{"compound": "Hf4CN3 (110) surface", "space_group": "P4/mmm", "system": "6.8 Å thick film", "method": "r2SCAN+D3(BJ)+SOC", "remark": "doubtful", "work function [eV]": 2.36}
{"compound": "WPt2", "space_group": "Cmcm", "system": "(001) surface, 6.8 Å film", "method": "r2SCAN", "work function [eV]": 5.32}
{"compound": "intermetallic HfTa5W6 (001) surface", "space_group": "Immm", "system": "6.8 Å thick film", "method": "r2SCAN", "work function [eV]": 4.91}
{"compound": "MgBi2Te4", "system": "Sn substituting for Bi in a sheet, 1 in 8", "method": "PBEsol", "remark": "doubtful", "work function [eV]": 5.02}
{"compound": "Y3ZnN (yttrium zinc nitride)", "space_group": "Cmcm", "system": "(100) slab, 3.5 Å thick film", "method": "r2SCAN", "work function [eV]": 2.77}
{"compound": "intermetallic Ga2Sn2Bi (100) surface", "space_group": "P4/mbm", "system": "12.8 Å thick film", "method": "r2SCAN+SOC", "work function [eV]": 4.05}
{"compound": "intermetallic ScAgGa", "system": "(100)-oriented film, ~9 Å thick ({11-20} of the parent hexagonal lattice), outermost Ag replaced by Au", "method": "AM05", "work function [eV]": 4.17}
{"compound": "Ta4SnC2P", "system": "(11-20)-oriented film, thickness ≈ 8 Å, indices referred to the ordered cell", "method": "r2SCAN", "work function [eV]": 4.21}
{"compound": "Mo2CoNi2Si4 (molybdenum cobalt nickel silicide)", "space_group": "P-3m1", "system": "(11-20) slab, 7.5 Å thick film", "method": "optB88-vdW", "work function [eV]": 4.35}
{"compound": "1T-PdSe2", "space_group": "P-3m1", "system": "two-dimensional (2D) nanosheet, 3-layer stack", "measured": "PdSe2 (puckered pentagonal layered, Pbca): work function 4.88 eV (film, 20 layers, Kelvin probe force microscopy)", "method": "HSEsol", "work function [eV]": 5.22}
{"compound": "Ti3Ir2NiIn2Al", "system": "(010) film, about 13 Å thick (on the ordered crystal's own axes), with Ga for the outermost In", "method": "GAM", "work function [eV]": 4.11}
{"compound": "intermetallic Ba3Sr", "system": "(001)-oriented film, ≈14-Å-thick layer, film plane {110} in the underlying cubic frame, outermost Ba exchanged for Ca", "method": "r2SCAN", "work function [eV]": 2.53}
{"compound": "intermetallic Hf3ZrIn3 (0001) surface", "space_group": "P63/m", "system": "10.0 Å thick film", "method": "HISS", "work function [eV]": 4.27}
{"compound": "intermetallic ScZrRuIn (110) surface", "space_group": "P4mm", "system": "6.8 Å thick film", "method": "PBEsol", "work function [eV]": 4.11}
{"compound": "intermetallic Sc5RhGa4 (110) surface", "space_group": "P4/mmm", "system": "4.7 Å thick film", "method": "PBEsol", "work function [eV]": 3.63}
{"compound": "CoVO4", "space_group": "Cmcm", "system": "(110) surface, 13.5 Å film", "method": "r2SCAN", "work function [eV]": 5.20}
{"compound": "SrRh2B2 (strontium rhodium boride)", "space_group": "Fddd", "system": "(010) slab, 4.7 Å thick film", "method": "HSE06", "work function [eV]": 3.78}
{"compound": "Ru (0001) surface", "space_group": "R-3m", "system": "17.1 Å thick film", "measured": "Ru (P63/mmc): work function 5.51 eV ((0001) face)", "method": "rev-vdW-DF2", "work function [eV]": 5.23}
{"compound": "Pd2TeSe2S (100) surface", "space_group": "P21", "system": "12.2 Å thick film", "method": "PBEsol", "work function [eV]": 4.43}
{"compound": "PdPtGe", "space_group": "I-4m2", "system": "(100) surface, 9.9 Å film", "method": "PBEsol", "work function [eV]": 4.97}
{"compound": "intermetallic Ta3Au (110) surface", "space_group": "P4/mmm", "system": "9.5 Å thick film", "method": "r2SCAN", "work function [eV]": 4.66}
{"compound": "SmCo2B2 (samarium cobalt boride)", "space_group": "I4/mmm", "system": "(101) slab, 6.6 Å thick film", "method": "PBEsol", "work function [eV]": 4.63}
{"compound": "intermetallic CoNi2Cu2Al5 (110) surface", "space_group": "P4mm", "system": "8.2 Å thick film", "method": "LDA", "work function [eV]": 4.72}
{"compound": "WMoAl2N4", "space_group": "P3m1", "system": "(11-20) surface, 7.5 Å film", "method": "HSE06", "work function [eV]": 3.63}